Calculated properties

When unstrained Mn3ZnN (Pm-3m) is measured, the volume is 11.88 Å³/atom (diffraction).
Q: What does DFT-PBEsol give for cubic Mn3ZnN (Pm-3m) (biaxially strained by -2% in the (001) plane)?
A: The average volume per atom is 10.0 Å³ per atom.

Task: estimate the MACE-MPA-0 (machine-learned potential) result for Ge2Si5C5 (Cm) (at 3 GPa) (remark: doubtful: it relaxed to a cell whose proportions differ from the given one's by over 8%).
Answer: average volume per atom 12.4 Å³ per atom

Experimentally, unstrained LiNbO3 (R-3c) has a volume of 10.29 Å³/atom (diffraction).
Task: estimate the SevenNet-0 (machine-learned potential) result for paraelectric lithium metaniobate (R-3c) (biaxially strained by -4.5% in the (0001) plane).
Answer: average volume per atom 10.6 Å³ per atom

Q: What does DFT-PBE give for a two-dimensional crystal of Be2SnSe6O?
A: The mean distance to the closest neighbouring atom is 2.233 Å, the thickness t measured between outermost atomic centres is 3.391 Å, the unit-cell parameter a is 6.429 Å and the average first-shell bond length around the Be site is 2.332 Å.

Task: estimate the DFT-PBEsol result for tetragonal Pb3ZrTi2O9 (P4mm) (biaxially strained by -1% in the (001) plane).
Answer: strain perpendicular to the (001) plane 2.158 %

Task: estimate the DFT-r2SCAN result for B6N5Sb (Cm).
Answer: mean Sb-site bond distance (CN = 4) 2.450 Å

Q: What does DFT (LDA) give for monoclinic Ba2LaTaO6 (C2/m) (remark: doubtful: it includes the strain energy of another functional's geometry)?
A: The formation energy is -3.42 eV/atom.

Task: estimate the DFT-PBE result for orthorhombic Ba2SrTi3O9 (Cmmm) (-2.25% strain along [001], no Poisson relaxation) (remark: doubtful).
Answer: hole effective mass (harmonic mean over directions) 1.189 m_0

Q: What does DFT-PBEsol give for orthorhombic PdAg2ZnAl4 (Amm2) ((010) plane strained biaxially by +1.6%, remaining dimensions unchanged)?
A: The DOS near E_F (about ±0.2 eV) is 0.258 states/eV per atom and the mean in-plane normal stress in the tension-positive convention is 3.836 GPa.

Task: estimate the DFT-PBEsol result for D022 titanium trialuminide (at a pressure of 1.5 GPa).
Answer: DOS near E_F (about ±0.2 eV) 0.426 states/eV per atom, average Fermi velocity 4.661 10⁵ m/s, isotropically averaged Drude plasma energy 4.266 eV, ω_p (basal plane) 4.392 eV, c-axis unscreened plasma energy 4.002 eV and bulk resistivity × MFP, directional mean 14.32 10⁻¹⁶ Ω m²

Q: What does SevenNet-l3i5 (machine-learned potential) give for orthorhombic lutetium chromite (Pnma) (remark: not the ground state; without LO-TO splitting)?
A: The highest Γ-point phonon frequency is 670 1/cm.

Task: estimate the DFT-PBEsol result for cubic ferrosoferric oxide (biaxially strained by +0.8% in the (001) plane) (remark: doubtful).
Answer: DOS near E_F (about ±0.4 eV) 0.452 states/eV per atom

Task: estimate the PBE+D3(BJ) result for Ag2CO3 (P21/m).
Answer: calculated direct gap E_g,dir 1.249 eV

Q: What does DFT-r2SCAN give for hexagonal KCo2Zn9 (P6/mmm) (at a pressure of 3 GPa) (remark: doubtful: the cell's symmetry or starting geometry may have kept it from a lower structure)?
A: The average volume per atom is 16.4 Å³ per atom.

Task: estimate the optB88-vdW result for monoclinic Zn2InAl3O8 (Cm).
Answer: calculated bandgap 2.27 eV

Experimentally, LiCl (Fm-3m) has a bulk modulus of 31.68 GPa (NaCl structure, 298 K, from single-crystal elastic constants).
Task: estimate the r²SCAN+rVV10 result for rock-salt lithium chloride.
Answer: bulk modulus K 37 GPa

Task: estimate the DFT-PBEsol result for monoclinic PtNiGe2 (P2_1/m) (biaxially strained by -1.5% in the (001) plane).
Answer: unit-cell parameter a 5.372 Å, unit-cell parameter b 3.542 Å, cell length c 6.103 Å, ρ 11.41 g/cm3, mean distance to the closest neighbouring atom 2.383 Å and shortest Pt nearest-neighbour distance 2.484 Å

Q: What does DFT-PBE give for SnSiGe2 (I-42d) (-1% biaxial strain in the (001) plane)?
A: The average volume per atom is 25.4 Å³ per atom.

Q: What does revPBE give for tetragonal AlBP2 (P-4m2)?
A: The lowest zone-centre optic mode frequency (negative when imaginary) is 192.0 1/cm.

Q: What does DFT-r2SCAN give for cubic Na3TlF6 (Fm-3m)?
A: The formation energy is -2.47 eV/atom.

Task: estimate the DFT-PBEsol result for Mn5FeGe2 (Amm2) (+4.5% shear strain between [100] and [010]).
Answer: mean distance to the closest neighbouring atom 2.463 Å, shortest Mn nearest-neighbour distance 2.446 Å and longest Mn–neighbour distance in the first coordination sphere 2.650 Å

Q: What does RPBE+D3 give for trigonal Ag3Bi2SbS6 (P-3m1)?
A: The average volume per atom is 22.2 Å³ per atom.

Q: What does PET-OMat-S (machine-learned potential) give for MgGa2GeN4 (I-4)?
A: The average volume per atom is 11.9 Å³ per atom.

Task: estimate the DFT-PBEsol result for cubic Si7C (P-43m) (biaxially strained by -1.6% in the (111) plane).
Answer: average volume per atom 16.8 Å³ per atom

In the lab, CdTe (F-43m) shows a static permittivity of 10.2 (zincblende, 300 K).
Q: What does DFT-PBEsol give for cubic cadmium(II) telluride (remark: doubtful)?
A: The static dielectric constant is 12.2.

Q: What does DFT-r2SCAN give for tetragonal La2AuAgSb4 (P-4m2)?
A: The DOS near E_F (about ±0.2 eV) is 0.221 states/eV per atom.

Q: What does DFT-PBEsol give for tetragonal La2AlNiO6 (P4/mmm) (biaxially strained by -0.5% in the (001) plane) (remark: doubtful)?
A: The largest atomic spin magnetic moment is 0.171 Bohr magnetons.

Task: estimate the DFT-PBE result for tetragonal titanium orthosilicate (I4_1md).
Answer: formation energy -2.75 eV/atom

Task: estimate the MACE-MPA-0 (machine-learned potential) result for monoclinic AuCuMn2Sb2 (Cm) (under uniaxial strain of +1% in the [001] direction).
Answer: energy relative to the unstrained structure 0.323 meV/atom and stress along the uniaxial loading direction (positive for tension) 0.497 GPa

Q: What does HSE06@PBE give for trigonal W3MoS3Se5 (P3m1) (under uniaxial strain of -3% in the [11-20] direction)?
A: The calculated direct gap E_g,dir is 2.093 eV.

Task: estimate the PET-OMAD-S (machine-learned potential) result for tetragonal Ga2PSb (P-4m2).
Answer: bulk modulus K 61 GPa

Q: What does rigid-ion Morse (force field) give for BaCaTi2O6 (P4/mmm) (-1.6% biaxial strain in the (110) plane)?
A: The energy relative to the unstrained structure is 7.089 meV/atom and the mean in-plane normal stress in the tension-positive convention is -6.001 GPa.